First-principles data

- MgKCl$_3$ in P4/mbm, tetragonal: G0W0 with the Bethe-Salpeter equation (from r²SCAN) (remark: estimated for the indirect exciton, with the direct one at 7.53 eV) theoretical G0W0+BSE optical gap 7.24 eV
- magnesium manganese vanadium telluride MgMnVTe3 in P-6c2: r2SCAN meta-GGA average volume per atom 24.7 A^3/atom
- RuNiSbO$_6$ in P4$_2$nm, tetragonal: r²SCAN+U crystallographic density D$_x$ 6.43 g/cm³, DOS(E$_F$) 0.037 per eV per atom
- Ti$_3$FeRbO$_8$ in Cm, monoclinic: r²SCAN+U average volume per atom 11.9 A^3/atom
- Ni$_2$BiAgO$_5$ in Pmc2$_1$, orthorhombic: r2SCAN meta-GGA crystallographic density D$_x$ 7.89 g/cm³, E$_{coh}$ 3.97 eV/atom, DOS(E$_F$) 0.304 per eV per atom
- CrTh2ReN6 in Fm-3m: r2SCAN meta-GGA largest site-resolved magnetic moment 1.60 μ_B, magnetization 0.00 T, magnitude of the spin polarisation P at the Fermi energy 0.0 %
- BiPbTi$_2$ in P$\bar{6}$m2, hexagonal: r2SCAN meta-GGA average volume per atom 23.5 A^3/atom
- Re$_2$Gd$_2$I in P6$_3$/mmc, hexagonal: r²SCAN+rVV10 modulus of rigidity 40.1 GPa, modulus of elasticity 102 GPa
- CuCsF$_4$ in P4/mmm, tetragonal: HSE06 hybrid DFT net spin moment 0.00 μB per atom
- Ir$_2$Lu$_7$Se$_2$ in Imm2, orthorhombic: DFT (PBE) ΔH$_f$ -1.03 eV/atom
- Bi$_2$LuLi$_3$ in I$\bar{4}$2d, tetragonal: r²SCAN with spin-orbit coupling overall single-axis fraction of the CBM spin texture (r2SCAN) 50 %, valence-band-edge valley splitting calculated with r²SCAN 0.000 meV
- FeCdF$_5$ in Immm, orthorhombic: r2SCAN meta-GGA theoretical minimum vertical gap between the valence and conduction bands 2.39 eV
- ZrKS$_2$ in R$\bar{3}$m, rhombohedral: r2SCAN meta-GGA average volume per atom 22.5 A^3/atom
- FeTaCl7 in P42/mmc: r²SCAN+rVV10 maximum spin polarization of the current over all directions 0.0 %, largest altermagnetic splitting between spin-up and spin-down bands 0.00 eV, avg. altermagnetic splitting ΔE$_{avg}$ 0.000 eV, altermagnetic (AM) stabilisation energy ΔE = min(E$_{non}$-AM) − min(E$_{AM}$) -3.6 meV per magnetic atom
- MnLaBaO$_4$ in P4/mmm, tetragonal: r2SCAN meta-GGA ΔH$_f$ -2.96 eV/atom
- NiMn2O4 in Fdd2: r²SCAN+U average volume per atom 10.8 A^3/atom; vs measured: NiMn2O4 (Fd-3m): volume = 10.77 Å³/atom (diffraction)
- Fe$_2$Mn$_2$Se$_5$ in I$\bar{4}$, tetragonal: r2SCAN meta-GGA net spin moment 0.00 μB per atom
- SnAgLaSe$_3$ in P3m1, trigonal: HSE06 hybrid DFT theoretical minimum vertical gap between the valence and conduction bands 1.94 eV
- Re$_2$Hg$_3$O$_8$S$_2$ in R$\bar{3}$m, rhombohedral, compare: mixture: PBEsol against the same mixture formation energy with respect to competing phases (PBEsol) 57 meV/atom
- KCo3O4 in Pmn21: r²SCAN+U theoretical minimum vertical gap between the valence and conduction bands 1.36 eV
- chrysoberyl (Al$_2$BeO$_4$): r2SCAN meta-GGA crystallographic density D$_x$ 3.71 g/cm³, signed distance to the hull of all other phases (positive above) -16 meV/atom, E$_{coh}$ 6.42 eV/atom; vs measured: density = 3.76 g/cm³
- NiTh$_2$Te in Pnma, orthorhombic: DFT (PBE) crystallographic density D$_x$ 10.48 g/cm³, signed distance to the hull of all other phases (positive above) 51 meV/atom, E$_{coh}$ 5.65 eV/atom, DOS(E$_F$) 0.83 per eV per atom
- zinc-blende CuBr: rev-vdW-DF2 theoretical bandgap 0.40 eV; vs measured: band gap = 2.94 eV (298 K)
- Zr$_2$BiNaO$_6$ in R$\bar{3}$, rhombohedral: a learned potential, on a structure that the potential relaxed and DFT didn't MLIP-relaxed volume (no DFT relaxation) 14.77 A^3/atom, formation energy from a machine-learning potential on its own relaxed structure without DFT relaxation -2.773 eV/atom, MLIP energy above competing phases (MLIP-relaxed structure, no DFT relaxation) 96 meV/atom